Task: estimate the r2SCAN+rVV10 result for FeMoSi2N4F2 (Cm) (remark: the magnetic order is undecided).
Answer: maximum on-site magnetic moment 3.47 μB, Js 0.00 T and FM stabilisation energy against the most favourable competing order -1 meV per magnetic atom

Task: estimate the r2SCAN meta-GGA result for palladium selenide (Pd3Se) (Cmcm, orthorhombic).
Answer: shear modulus of elasticity 30 GPa and Young's modulus of elasticity 81 GPa

Task: estimate the r2SCAN meta-GGA result for MnCuSb (copper manganese antimonide) (F-43m, cubic).
Answer: bulk modulus K 84 GPa
In experiments on MnCuSb (F-43m), the bulk modulus is 58.2 GPa (powder, synchrotron XRD in a diamond anvil cell).

Q: What does r2SCAN meta-GGA give for BaPdSc2O6 (Cmcm)?
A: The theoretical density is 4.54 g/cc, the signed distance to the hull of all other phases (positive above) is 78 meV/atom and the cohesive energy Ec is 5.81 eV atom⁻¹.

Task: estimate the HSEsol result for barium gold arsenide (BaAuAs) (P6_3/mmc, hexagonal).
Answer: calculated Eg 0.00 eV

Q: What does r2SCAN meta-GGA give for a zinc-blende vanadium(III) nitride(331) slab?
A: The surface energy per unit area is 1.60 J/m².

Q: What does r2SCAN meta-GGA give for tantalum tungsten germanide (TaW2Ge) (P4_2/mmc, tetragonal)?
A: The volume is 15.7 A^3/atom.

Task: estimate the r2SCAN meta-GGA result for molybdenum manganese carbide (Mo3MnC2) (Pc, monoclinic).
Answer: volume 12.1 A^3/atom

Task: estimate the r2SCAN+rVV10 result for TlGeSe (R-3m, rhombohedral).
Answer: total magnetic moment per atom 0.00 μB/atom

Task: estimate the r2SCAN+rVV10 result for tungsten rhodium arsenide (WRh3As5) (P2_1/c, monoclinic).
Answer: enthalpy of formation -0.39 eV atom⁻¹

Task: estimate the r2SCAN meta-GGA result for molybdenum manganese iron silicide (Mo2Mn2Fe2Si5) (Ibam, orthorhombic).
Answer: theoretical density 6.80 g/cc, cohesive energy Ec 4.93 eV atom⁻¹ and D(EF) 0.60 per eV per atom

Q: What does r2SCANh give for zinc iron oxide (ZnFeO2) (Pna2_1, orthorhombic)?
A: The calculated Eg is 0.24 eV.

Task: estimate the r2SCAN meta-GGA result for lithium calcium arsenide (LiCaAs) (Pnma, orthorhombic).
Answer: volume 20.4 A^3/atom

Task: estimate the r2SCAN meta-GGA result for manganese copper germanide (MnCuGe) (F-43m, cubic).
Answer: theoretical density 6.74 g/cc, signed distance to the hull of all other phases (positive above) 41 meV/atom, cohesive energy Ec 3.75 eV atom⁻¹ and D(EF) 0.22 per eV per atom

Task: estimate the r2SCAN+rVV10 result for In4SbAs3 (P-43m).
Answer: shear modulus of elasticity 26 GPa and Young's modulus of elasticity 68 GPa

Task: estimate the HSE06 hybrid DFT result for AlF3 (I4132).
Answer: calculated Eg 10.35 eV
Experimentally, AlF3 (R-3c) has a band gap of 11.0 eV (approximate value).